Mg3Co3Al7 in P63/mmc
functional: DFT (PBE)
total magnetic moment per atom: 0.00 Bohr magnetons per atom

VWO5 in Pmn21
functional: DFT (PBEsol)
total magnetic moment per atom: 0.11 Bohr magnetons per atom

MnNiP2S6, sheet, +1% uniaxial strain along a shortest lattice vector
functional: DFT (PBE)
total magnetic moment per atom: 0.70 Bohr magnetons per atom

NaLaMnO4 in P4/nmm
functional: DFT (r2SCAN)
total magnetic moment per atom: 0.43 Bohr magnetons per atom

O3-NaCrO2, with the lattice vectors of NaMoO2
functional: DFT (LDA)
total magnetic moment per atom: 0.74 Bohr magnetons per atom

TaTi2NbO8 in Pmmm
functional: DFT (PBEsol)
total magnetic moment per atom: 0.01 Bohr magnetons per atom

EuY2Se4 in Pnma
functional: PBE+U
total magnetic moment per atom: 1.00 Bohr magnetons per atom

L10 NiFe in P4/mmm, +0.75% biaxial strain in the (001) plane
functional: AM05
total magnetic moment per atom: 1.63 Bohr magnetons per atom
experimental value: unstrained Fe0.5Ni0.5 (alloy, Fm-3m): saturation moment per atom = 1.65 μB (magnetisation)

WMoMnB2 in Cmmm, -2.25% biaxial strain in (001), no Poisson relaxation
functional: DFT (PBEsol)
total magnetic moment per atom: 0.37 Bohr magnetons per atom

CaVO3 in Pm-3m, on the lattice of CaSnO3
functional: revPBE
total magnetic moment per atom: 0.20 Bohr magnetons per atom

Mn3GeO4 in Cm, [010] axis strained by +2%, remaining dimensions unchanged
functional: rev-vdW-DF2
total magnetic moment per atom: 1.69 Bohr magnetons per atom

PtNi3 in Pmmm
functional: SCAN
total magnetic moment per atom: 0.71 Bohr magnetons per atom
experimental value: Ni0.75Pt0.25 (alloy): saturation moment per atom = 0.44 μB